Simulation summary

Task: estimate the HSE06 result for intermetallic Ta₂CrIr (P4/mmm) (external pressure of 16 GPa).
Answer: calculated bandgap 0.00 eV

Task: estimate the HSE06 result for Ba2SnF6 (Immm).
Answer: calculated bandgap 5.12 eV

Task: estimate the HSE06 result for ZnGa3Si4 (Imm2).
Answer: calculated bandgap 0.00 eV

Q: What does r2SCAN+rVV10 give for GeSnS₂Se₂ (Cm)?
A: The calculated bandgap is 0.67 eV.

Task: estimate the HSE06 result for In₄Se₃S₂ (C2/m).
Answer: calculated bandgap 0.00 eV

Task: estimate the LDA result for Ru (ruthenium) (Im3̄m).
Answer: calculated bandgap 0.00 eV
In experiments on Ru (P63/mmc), the band gap is 0 eV (a metal, no gap).

Task: estimate the PBEsol result for Ag₂CdGeTe₂Se₂ (C2) (remark: doubtful: the gap is so narrow that the bands may be crossed or inverted).
Answer: calculated bandgap 0.05 eV

Q: What does HSE06 give for the hafnium germanide HfGe (P6₃/mmc) (input structure: wurtzite (B4))?
A: The calculated bandgap is 0.00 eV.
In the lab, HfGe (Pnma) shows a band gap of 0 eV (metallic, no gap).

Task: estimate the HSE03 result for intermetallic ZrCoGa₅ (P4/mmm).
Answer: calculated bandgap 0.00 eV

Task: estimate the HISS result for the cadmium mercury telluride CdHg₃Te₄ (R3m) (external pressure of 0.5 GPa).
Answer: calculated bandgap 0.58 eV

Task: estimate the PBE0 result for GdVO4 (I41/amd).
Answer: calculated bandgap 5.32 eV

Q: What does PBEsol give for Na2CdThTe4 (P2/m)?
A: The calculated bandgap is 0.93 eV.

Task: estimate the vdW-DF2 result for In2TaNbO8 (P2).
Answer: calculated bandgap 3.32 eV

Q: What does DD-RSH-CAM give for HfTi2SiC4 (P3m1) (+1.6% biaxial strain in the (0001) plane, other dimensions held)?
A: The calculated bandgap is 1.39 eV.

Task: estimate the r2SCAN+SOC result for the scandium hafnium carbide Sc₂HfC₂ (Immm).
Answer: calculated bandgap 0.00 eV

Task: estimate the HSE06 result for intermetallic Nb₃Zn (Pm3̄m) (lattice parameters set to Zr₃Zn values).
Answer: calculated bandgap 0.00 eV

Q: What does HSE06 give for MgCd₃Ge₂O₈ (R3̄m)?
A: The calculated bandgap is 2.74 eV.

Q: What does r2SCAN give for HfNbMn2 (P4/mmm)?
A: The calculated bandgap is 0.00 eV.

Task: estimate the mTASK result for Ga₂Al₂PAs₃ (Cm).
Answer: calculated bandgap 1.99 eV

Q: What does HISS give for Ba4SeTe3 (Cmmm) (on the lattice of Pb4SeTe3)?
A: The calculated bandgap is 1.86 eV.

Q: What does r2SCAN-L give for K₂HfTeO₆ (Fm3̄m) (ε_[001] = -2.4%, uniaxial)?
A: The calculated bandgap is 2.79 eV.

Q: What does DD-RSH-CAM give for MgCdZn2Te2Se2 (C2)?
A: The calculated bandgap is 2.57 eV.

Task: estimate the PBEsol+SOC result for intermetallic YTiWIr₂ (I4̄m2).
Answer: calculated bandgap 0.00 eV

Task: estimate the LAK result for intermetallic Ta₃Ru (Pm3̄n) (lattice parameters set to Mo₃Ru values).
Answer: calculated bandgap 0.00 eV